With DFT-HSE06, we obtain for Se replacing Sn ($\mathrm{Se_{Sn}}$) in Cu$_{2}$ZnSnS$_{4}$ in I$\bar{4}$ (1 in 5) a computed maximum bandgap in the neighbourhood of the Fermi energy of 1.554 eV and a computed E$_{gap}$ (HOMO-LUMO) of 1.554 eV.
Calculations on a neutral O vacancy ($\mathrm{V_{O}}$) (site 2 of 4) in Mg$_{3}$Zn$_{4}$O$_{7}$ in C2 (28-atom cell) with DSH yield a computed maximum bandgap in the neighbourhood of the Fermi energy of 4.204 eV and a computed E$_{gap}$ (HOMO-LUMO) of 4.204 eV.
Calculations on Cl substituting for N in SiN2 in Pa-3 (1 in 16) with mBJ yield a computed maximum bandgap in the neighbourhood of the Fermi energy of 3.538 eV and a computed E$_{gap}$ (HOMO-LUMO) of 3.538 eV.
With revTPSS, we obtain for MgCrP$_{2}$O$_{7}$ in C2 (remark: doubtful) a computed maximum bandgap in the neighbourhood of the Fermi energy of 1.576 eV.
With DD-r²SCANH, we obtain for KCuH2 in C2/m a computed maximum bandgap in the neighbourhood of the Fermi energy of 3.126 eV and a computed E$_{gap}$ (HOMO-LUMO) of 3.126 eV.
With DFT-r2SCAN, we obtain for In$_{3}$Al$_{5}$P$_{8}$ in R3m a computed maximum bandgap in the neighbourhood of the Fermi energy of 1.542 eV and a computed E$_{gap}$ (HOMO-LUMO) of 1.542 eV.
Calculations on Br replacing Te ($\mathrm{Br_{Te}}$) (site 1 of 3) in MgHg$_{2}$Te$_{3}$ in Cc (1 in 18) with TM yield a computed maximum bandgap in the neighbourhood of the Fermi energy of 0.541 eV and a computed E$_{gap}$ (HOMO-LUMO) of 0.000 eV.
With HISS, we obtain for Nb substituting for Si in In2Si2O7 in C2/m (25% Nb) (remark: doubtful: the result may have an error that comes from the set-up or the analysis) a computed maximum bandgap in the neighbourhood of the Fermi energy of 3.389 eV and a computed E$_{gap}$ (HOMO-LUMO) of 1.898 eV.
Calculations on substitutional Mg ($\mathrm{Mg_{Se}}$) in t-Se (3.7% Mg) with DFT-HSE06 yield a computed maximum bandgap in the neighbourhood of the Fermi energy of 1.269 eV and a computed E$_{gap}$ (HOMO-LUMO) of 1.269 eV. Experiment gives undoped Se (hexagonal, P3121) a band gap of 1.74 eV (300 K, direct).
Calculations on Al substituting for Pb (site 1 of 3) in Pb5S2Te3 in R-3m (1 in 20) with DFT-HSE06 yield a computed maximum bandgap in the neighbourhood of the Fermi energy of 0.749 eV and a computed E$_{gap}$ (HOMO-LUMO) of 0.000 eV.
With DFT-HSE06, we obtain for a neutral O vacancy in Ba2BiTaO6 in R-3 (40-atom cell) a computed maximum bandgap in the neighbourhood of the Fermi energy of 2.285 eV and a computed E$_{gap}$ (HOMO-LUMO) of 2.285 eV. As measured, Ba2BiTaO6 (R-3) has a band gap of 3.2 eV (film, 40 nm, optical absorption).
Calculations on neutral As on the Sb site ($\mathrm{As_{Sb}}$) (next to 4 Al) in InAl$_{3}$AsSb$_{3}$ in Pm (32-atom cell) with DD-r²SCANH yield a computed maximum bandgap in the neighbourhood of the Fermi energy of 0.950 eV and a computed E$_{gap}$ (HOMO-LUMO) of 0.950 eV.